{"compound": "RbHf2NbN4", "space_group": "P63mc, no. 186", "method": "r2SCAN meta-GGA", "shear modulus [GPa]": 95, "modulus of elasticity in tension [GPa]": 239}
{"compound": "La3ThO6I", "space_group": "C2/m, no. 12", "method": "r2SCAN meta-GGA", "shear modulus [GPa]": 28, "modulus of elasticity in tension [GPa]": 73}
{"compound": "Nb2Re4Ni6P11S2", "space_group": "R3m, no. 160", "method": "r2SCAN meta-GGA", "E_f [eV/atom]": -0.54}
{"compound": "ZnInAl4As5Te", "space_group": "Pmc21, no. 26", "method": "r2SCAN meta-GGA", "average volume per atom [A^3/atom]": 24.6}
{"compound": "LiBiZnO2(SO4)", "space_group": "Pnma, no. 62", "system": "(100) slab", "method": "DFT (PBEsol)", "surface energy γ [J m⁻²]": 0.40}
{"compound": "La2OSeF2", "space_group": "P63/m, no. 176", "method": "HSE06 hybrid DFT", "calculated energy gap [eV]": 3.59}
{"compound": "BeCo2Al6O12", "space_group": "R-3m, no. 166", "method": "r²SCAN+U", "compression modulus [GPa]": 213}
{"compound": "Mg16GeTe18", "space_group": "P3, no. 143", "method": "HSE06 hybrid DFT", "calculated energy gap [eV]": 1.73}
{"compound": "wittichenite (BiCu3S3)", "method": "r2SCAN meta-GGA", "mass per unit volume [g cm⁻³]": 6.14, "ΔE vs. competing phases [meV atom⁻¹]": 11, "cohesive energy [eV/atom]": 3.54, "measured": "density 6.19 g/cm³ (wittichenite)"}
{"compound": "Sc6V26C27", "space_group": "Pm-3m, no. 221", "method": "r2SCAN meta-GGA", "average volume per atom [A^3/atom]": 10.2}
{"compound": "anosovite-type tantalum(V) nitride", "method": "r2SCAN meta-GGA", "magnetic moment per atom [μB/atom]": 0.00}
{"compound": "Ti8TaSi15O47N", "space_group": "P1", "method": "r²SCANh", "mass per unit volume [g cm⁻³]": 3.44, "ΔE vs. competing phases [meV atom⁻¹]": 45}
{"compound": "B2 tin(II) telluride(111)", "method": "r²SCAN+rVV10", "surface energy γ [J m⁻²]": 0.11}
{"compound": "K3NiO2", "space_group": "P41212", "method": "r2SCAN meta-GGA", "remark": "the magnetic order is undecided", "magnetic moment per atom [μB/atom]": 0.17}
{"compound": "Sc2MoAl3(01-12)", "space_group": "R-3m, no. 166", "method": "r2SCAN meta-GGA", "workfunction [eV]": 3.79}
{"compound": "CaPbGeO4", "space_group": "Pnma, no. 62", "method": "DFT (PBEsol)", "mass per unit volume [g cm⁻³]": 5.76, "ΔE vs. competing phases [meV atom⁻¹]": 14}
{"compound": "ScNi3Cu2", "space_group": "P213, no. 198", "method": "r2SCAN meta-GGA", "remark": "the magnetic order is undecided", "magnetic moment per atom [μB/atom]": 0.09}
{"compound": "Y4NiS3(111)", "space_group": "P2/c, no. 13", "system": "spin-restricted", "method": "r2SCAN meta-GGA", "surface energy γ [J m⁻²]": 1.03}
{"compound": "Zn7Ga2", "space_group": "P-31m, no. 162", "method": "r2SCAN meta-GGA", "average volume per atom [A^3/atom]": 15.1}
{"compound": "Mg2ZnN2(121)", "space_group": "Ibam, no. 72", "method": "r2SCAN meta-GGA", "E_vac − E_VBM [eV]": 3.38}
{"compound": "anti-CdCl2-type caesium oxide", "space_group": "R-3m, no. 166", "method": "r²SCAN+rVV10", "average volume per atom [A^3/atom]": 31.9, "measured": "volume 33.10 Å³/atom (diffraction)"}
{"compound": "Be3Se2S", "space_group": "Cmc21, no. 36", "system": "P(Se) defect", "method": "r²SCAN+rVV10, against HSE06's band edges", "acceptor energy level E_A measured from the top of the valence band [eV]": 0.91, "deepest defect level measured from the nearest band edge [eV]": 0.91, "photon energy ħω_max at the maximum of the defect emission band [eV]": 2.85, "classical capture barrier height in the configuration coordinate diagram [eV]": 4.29}
{"compound": "ordered W0.5Mo0.5Te2", "space_group": "Pmn21, no. 31", "method": "r²SCAN+rVV10", "magnetic moment per atom [μB/atom]": 0.00}
{"compound": "Si(SO4)2", "space_group": "Pnnm", "method": "HSEsol", "calculated min. direct gap [eV]": 6.57, "mass per unit volume [g cm⁻³]": 3.16, "ΔE vs. competing phases [meV atom⁻¹]": 36}
{"compound": "Co5Ga4Te2", "space_group": "R-3m, no. 166", "method": "r2SCAN meta-GGA", "mass per unit volume [g cm⁻³]": 8.09, "cohesive energy [eV/atom]": 3.72, "density of states at the Fermi energy [per eV per atom]": 0.436}
{"compound": "CrFe2Pt4", "space_group": "P4/mmm", "method": "r2SCAN meta-GGA", "E_f [eV/atom]": -0.36}
{"compound": "MnCo5Pt4", "space_group": "Cmcm, no. 63", "method": "r2SCAN meta-GGA", "mass per unit volume [g cm⁻³]": 14.27, "ΔE vs. competing phases [meV atom⁻¹]": 79, "cohesive energy [eV/atom]": 5.15, "density of states at the Fermi energy [per eV per atom]": 0.58}
{"compound": "BaNbF6", "space_group": "C2/m, no. 12", "method": "r2SCAN meta-GGA", "E_f [eV/atom]": -3.66}
{"compound": "orthorhombic CoTe2", "space_group": "Pnnm", "system": "(110) surface", "method": "r2SCAN meta-GGA", "surface energy γ [J m⁻²]": 0.56}
{"compound": "V3Si5As(201)", "space_group": "C2, no. 5", "method": "r²SCAN+rVV10", "workfunction [eV]": 4.47}
{"compound": "Hf5Ge3", "space_group": "P63/mcm, no. 193", "method": "r2SCAN meta-GGA", "shear modulus [GPa]": 83, "modulus of elasticity in tension [GPa]": 208}
{"compound": "Ba2ScWO5N(110)", "space_group": "I4mm, no. 107", "method": "r2SCAN meta-GGA", "surface energy γ [J m⁻²]": 1.24}